Simulation summary

## LiSbO3 (Pnna)
HSE06 results
calculated band-gap energy: 4.28 eV

## Er3Ca2Te6(001) surface (C2/m)
r2SCAN+rVV10 results
workfunction: 1.34 eV

## Zn2SrO3 (Cmc2_1)
r2SCAN, quasi-harmonic to first order results
average Grüneisen parameter at room temperature (r2SCAN): 0.77
(∂P/∂T)_V at room temperature (r2SCAN): 1.85 MPa/K

## CrAlMgS4 (Pnma)
r2SCAN results
bulk modulus B_0: 72 GPa

## monoclinic hafnium(IV) oxide, gap: HSE06, wavelength: 589, thickness: 500
r2SCAN with independent particles and HSE06's gap, at 589 nm results
n at 589 nm (for ħω < direct E_g): 2.10
Δn at 589 nm (for hν < direct E_g): 0.075

## hafnium oxysulfide (P2_13)
r2SCANh results
atomic volume: 15.2 Å3/atom

## silicon monoselenide (Cmc2_1)
r2SCAN+rVV10 results
atomic volume: 24.4 Å3/atom

## V2O11Se2 (C2/c)
HSE06 results
calculated band-gap energy: 3.80 eV

## NiV2O6 (P-1)
harmonic phonons (r2SCAN+U, with PBEsol+U's Born charges) results
softest zone-centre optic mode frequency (r²SCAN+U, negative when imaginary): 112 cm^-1
r2SCAN+U maximum zone-center phonon frequency without the nonanalytic correction: 1004 cm^-1
lowest phonon frequency at cell-doubling wave vectors (r2SCAN+U, negative if imaginary): 64 cm^-1
frequency of the most unstable phonon mode from r²SCAN+U (negative, or 0 if all modes are stable): 0 cm^-1
highest r2SCAN+U phonon frequency: 1033 cm^-1
centroid of the r2SCAN+U phonon DOS: 413 cm^-1

## Mo2W2V (C2/m)
r2SCAN results
ΔE_f: -0.08 eV atom⁻¹

## Th2N2Te (I4/mmm)
r2SCANh results
net spin moment: 0.00 Bohr magnetons per atom

## Ni5Mn3(110) surface (Cmmm)
r2SCAN results
E_surf: 2.29 J/m²

## TiAlN2 (P4/mmm)
r2SCAN results
atomic volume: 9.0 Å3/atom

## Ba2Ga3Sn (P3m1)
r2SCAN results
shear modulus μ: 31 GPa
E-modulus: 74 GPa

## N2S3O (Cc)
optB86b-vdW results
mass density: 2.12 g/cm^3
energy relative to the most stable decomposition products: 368 meV atom⁻¹

## ZnCd2Se3 (Imm2)
HSE06 results
calculated band-gap energy: 1.67 eV
observed: ZnCd2Se3 (alloy, P63mc): band gap 1.99 eV (295 K, photoluminescence)

## Lu2MgSe4 (Fd-3m)
r2SCAN+rVV10 results
mass density: 6.18 g/cm^3
energy relative to the most stable decomposition products: -2 meV atom⁻¹
atomisation energy per atom: 5.03 eV atom⁻¹

## FeTaB3 (Cmcm)
r2SCAN results
mass density: 10.22 g/cm^3
energy relative to the most stable decomposition products: 37 meV atom⁻¹
atomisation energy per atom: 6.77 eV atom⁻¹
N(E_F): 0.29 per eV per atom

## orthorhombic lanthanum scandium oxide (Pnma)
r2SCANh results
atomic volume: 13.3 Å3/atom
observed: volume 13.31 Å³/atom (diffraction)

## Cd2HfO4 (C2/m)
r2SCAN results
mass density: 8.19 g/cm^3
energy relative to the most stable decomposition products: 96 meV atom⁻¹
atomisation energy per atom: 5.09 eV atom⁻¹

## MnSmSi (P4/nmm)
r2SCAN+rVV10 results
atomic volume: 20.1 Å3/atom

## Ag2Ba2Te3 (C2/m)
r2SCAN+rVV10 results
net spin moment: 0.00 Bohr magnetons per atom

## Mg5Pr4Ge6 (Cmc2_1)
r2SCAN results
shear modulus μ: 48 GPa
E-modulus: 116 GPa

## Sc6ZnTe2 (P-62m), gap: HSE06, wavelength: 248, period: 100, width: 30, height: 150
an index that was given by hand results
remark: with an index that was given by hand
ER of the wire-grid polarizer (WGP) at 248 nm: 17.7 dB
WGP transmission T (λ = 248 nm): 41 %
refractive index n of the film at 248 nm: 1.36
Im(ñ) of the film at 248 nm: 1.83